Computed values

At the PBEsol level, monoclinic Sb$_{2}$SO$_{6}$ (C2/c) shows a static dielectric constant of 19.5.
According to r²SCAN, tetragonal scheelite bismuth vanadate (uniaxial strain ε = +1% along [001]) has a static dielectric constant of 83.8. Experimentally, unstrained BiVO4 (monoclinic scheelite) has a static permittivity of 68 (ceramic, at microwave frequency).
According to PBEsol, monoclinic Ca$_{5}$MgS$_{6}$ (C2/m) has a static dielectric constant of 13.0.
At the PBEsol level, rhombohedral RbZn$_{2}$BO$_{3}$Cl$_{2}$ (R32) shows a static dielectric constant of 5.1.
At the PBEsol level, monoclinic GaAlS$_{2}$Se (Cm) ((100) in-plane biaxial strain of +0.5%) shows a static dielectric constant of 9.4.
At the r2SCAN+D3(BJ)-ATM level, Cs3Rb2AuSb2 (R-3m) shows a static dielectric constant of 11.8.
According to PBEsol, tetragonal ordered Cs$_{0.5}$K$_{0.5}$LiSe (P4mm) has a static dielectric constant of 8.8.
According to PBEsol, monoclinic ordered AlAgSe$_{1.5}$S$_{0.5}$ (Cm) (P = 2 GPa) (remark: doubtful) has a static dielectric constant of 20.0.
According to r2SCAN+D3(BJ), MgSnF6 (P312) has a static dielectric constant of 5.1.
According to PBEsol, scheelite strontium tungstate (+1.5% [110] uniaxial strain, lateral dimensions fixed) has a static dielectric constant of 9.6. As measured, unstrained SrWO4 (I41/a) has a static permittivity of 8.6 (powder, microwave permittivity measurement).
At the r²SCAN level, tetragonal CaGa$_{2}$SiN$_{4}$ (I-42m) (P = 3 GPa) shows a static dielectric constant of 11.1.
According to r²SCAN, tetragonal rubidium tellurate (I4/mmm) (remark: doubtful: two programs disagree under PBEsol) has a static dielectric constant of 14.4.
At the PBEsol level, monoclinic Rb$_{2}$AuAgSe$_{2}$ (C2/m) shows a static dielectric constant of 9.0.
According to PBEsol, tetragonal BeZnSnSiAs$_{4}$ (I-4) (remark: doubtful) has a static dielectric constant of 15.1.
At the r2SCAN+D3(BJ) level, rutile germanium dioxide (P4$_{2}$/mnm) ([001]–[110] shear strain: +1.5%) shows a static dielectric constant of 12.6. In experiments on unstrained GeO2 (P42/mnm), the static permittivity is 14.5 (single crystal, in the basal plane, infrared reflectance).
According to PBEsol, wurtzite boron phosphide (P6$_{3}$mc) (remark: doubtful) has a static dielectric constant of 9.4. In experiments on BP (F-43m), the static permittivity is 11.